DFT results

chalcopyrite zinc silicon phosphide by HSEsol -> calculated smallest direct gap 1.879 eV [lab value: smallest direct gap = 2.96 eV (298 K)]
Cs3Bi2Br9 (space group P-3m1), +3% biaxial strain in the (0001) plane, other dimensions held by GLLB-SC -> calculated smallest direct gap 4.401 eV [lab value: unstrained Cs3Bi2Br9 (trigonal layered perovskite derivative, P-3m1): optical gap = 2.6 eV (powder, UV-vis diffuse reflectance)]
thallium arsenic selenide (space group R3m), under 1 GPa pressure by GLLB-SC -> calculated smallest direct gap 1.507 eV [lab value: Tl3AsSe3 (R3m) at ambient pressure: band gap = 1.3 eV]
chalcopyrite CuAlSe2 (space group I-42d), +2% biaxial strain in the (100) plane, other dimensions held by ωB97X -> calculated smallest direct gap 6.568 eV [lab value: unstrained CuAlSe2 (I-42d): band gap = 2.67 eV (direct)]
PbZn$_{2}$Te$_{3}$ (space group Imm2), lattice fixed to that of HgZn$_{2}$Te$_{3}$ by GAM -> calculated smallest direct gap 1.618 eV
RbScTe2 (space group P-3m1) by LDA -> calculated smallest direct gap 0.981 eV
Li$_{2}$CdSnS$_{4}$ (space group I$\bar{4}$2m), ε$_{biax}$ = +3% in the (001) plane by r²SCAN+D3(BJ) -> calculated smallest direct gap 2.152 eV [lab value: unstrained Li2CdSnS4 (Pmn21): optical gap = 3.26 eV (diffuse-reflectance spectroscopy)]
w-boron nitride (space group P6$_{3}$mc), shear strain of +3.38% between the [1$\bar{1}$00] and [11$\bar{2}$0] directions by r2SCAN -> calculated smallest direct gap 8.568 eV [lab value: BN (hexagonal (layered), P63/mmc): smallest direct gap = 6.42 eV (film, 300 K, photocurrent excitation spectroscopy)]
Ti3SnO8 (space group P-43m), on the lattice of Zr3SnO8 by HSE12s+SOC -> calculated smallest direct gap 3.825 eV
AgAl$_{3}$As$_{2}$Te$_{2}$ (space group P$\bar{4}$m2), +1.6% biaxial strain parallel to (100), zero out-of-plane strain by PBEsol -> calculated smallest direct gap 0.671 eV
calcium metatantalate (space group P4/mmm), lattice fixed to that of SrTa$_{2}$O$_{6}$ by DD-RSH-CAM -> calculated smallest direct gap 5.064 eV
BeZnSe2 (space group I-42d) by mBJ -> calculated smallest direct gap 3.729 eV
Pb$_{4}$CdSnS$_{6}$ (space group P$\bar{3}$m1) by PBEsol -> calculated smallest direct gap 0.192 eV
hexagonal zinc telluride (space group P6$_{3}$mc), ε$_{biax}$ = +1% in the (11$\bar{2}$0) plane by PBEsol+D3(BJ) -> calculated smallest direct gap 1.343 eV [lab value: ZnTe (P63mc): band gap = 2.3 eV (nanostructure, micro-photoluminescence of single nanowires at room temperature)]
SnPtS$_{2}$Se$_{2}$ (space group C2/m), +1.6% [001] uniaxial strain, lateral dimensions fixed by HSE06+D3(BJ) -> calculated smallest direct gap 1.680 eV, energy relative to the unstrained cell 2.714 meV/atom, uniaxial stress, positive in tension 2.472 GPa
ScIn$_{2}$N$_{3}$ (space group Immm) by r²SCANh -> calculated smallest direct gap 2.489 eV
AuAlTe$_{2}$ (space group I$\bar{4}$2d) by B3LYP -> calculated smallest direct gap 1.237 eV
MgCd$_{2}$S$_{3}$ (space group P$\bar{3}$m1), -1.5% biaxial strain parallel to (0001), zero out-of-plane strain by r2SCAN -> calculated smallest direct gap 2.004 eV
lead metastannate (space group R$\bar{3}$) by r2SCAN -> calculated smallest direct gap 3.690 eV [lab value: PbSnO3 (Fd-3m): band gap = 2.8 eV (powder, UV-vis diffuse reflectance)]
GaBNP (space group Pmc2$_{1}$) by GW (G0W0@r²SCAN) -> calculated smallest direct gap 1.637 eV
In$_{5}$NP$_{4}$ (space group R3m), +1.5% uniaxial strain parallel to [0001] by HISS -> calculated smallest direct gap 0.182 eV, energy relative to the unstrained cell 2.337 meV/atom, uniaxial stress, positive in tension 2.235 GPa
Li$_{4}$SSe (space group R$\bar{3}$m) by PBEsol -> calculated smallest direct gap 3.464 eV
HgZn$_{4}$S$_{5}$ (space group I$\bar{4}$m2) by r²SCAN+D4 -> calculated smallest direct gap 1.728 eV
HgSiF6 (space group R-3), on the lattice of HgGeF6 by PBE0 -> calculated smallest direct gap 6.215 eV
InAlS$_{3}$ (space group R3c) by HSE06 -> calculated smallest direct gap 2.701 eV
SrBaO$_{4}$ (space group C2/m) by DD-RSH-CAM -> calculated smallest direct gap 6.108 eV
cubic strontium hafnate, under 10 GPa pressure by TPSSh -> calculated smallest direct gap 5.125 eV [lab value: SrHfO3 (Pnma): band gap = 6.1 eV (film, spectroscopic ellipsometry)]
Mg$_{2}$Zn$_{2}$S$_{3}$Te (space group R3m), +1.5% biaxial strain parallel to (0001), zero out-of-plane strain by PBEsol -> calculated smallest direct gap 0.238 eV
Ga$_{3}$Al$_{2}$AsSb$_{4}$ (space group Imm2), -0.75% uniaxial strain parallel to [010] by HSEsol -> calculated smallest direct gap 0.926 eV
Si$_{7}$Ge$_{9}$ (space group P3m1) by LDA -> calculated smallest direct gap 0.369 eV
calcium metaniobate (space group C2/m), lattice fixed to that of SrNb$_{2}$O$_{6}$ by HSE06 -> calculated smallest direct gap 5.248 eV
Sn3GeSi6 (space group R3m) by HISS -> calculated smallest direct gap 0.747 eV